According to HISS, the (110) tetragonal Ti5Te4 surface in #87 (t_film = 14.3 Å) has a near-Fermi-level density of states (DOS, window half-width ≈ 0.2 eV) of 0.454 states/eV per atom.
According to r2SCAN, monoclinic Zn2CdHg2Se2Te3 in #8 has a formation energy per atom of -0.46 eV atom⁻¹.
According to r2SCAN, a neutral vacancy on the magnesium sublattice (site 1 of 3) in tetragonal Mg5Rh4In in #123 (40-atom simulation cell) has a mean radial shift ⟨Δr⟩ of the defect's first neighbours (negative if inward) of -0.078 Å and a maximum displacement of a host atom from its unrelaxed position of 0.135 Å.
At the DD-RSH-CAM level, strontium incorporated on the calcium sublattice in orthorhombic calcium titanium oxide (1 of 8 replaced) shows a calculated largest energy gap near the Fermi level of 5.002 eV and a calculated HOMO-LUMO energy gap ΔEHL of 5.002 eV. When undoped CaTiO3 (Pnma) is measured, the band gap is 3.4 eV (single crystal).
At the HSE06 level, the (010) orthorhombic Co2PtNi3 surface in #38 (t_film = 7.7 Å) shows a calculated band gap Eg of 0.00 eV.
At the MACE-MPA-0 (machine-learned potential) level, monoclinic Mn6Fe3Co2Ni in #8 shows a formation energy per atom of 0.03 eV atom⁻¹.
According to HISS, niobium incorporated on the zirconium sublattice (13-fold site) in monoclinic Zr3Ni2Si4 in #12 (1 of 9 replaced) has a near-Fermi-level density of states (DOS, window half-width ≈ 0.4 eV) of 0.278 states/eV per atom.
According to HSE06, tetragonal HfPd2In in #123 has a calculated band gap Eg of 0.00 eV. Experimentally, HfPd2In (Heusler, Fm-3m) has a band gap of 0 eV (a metal, no gap).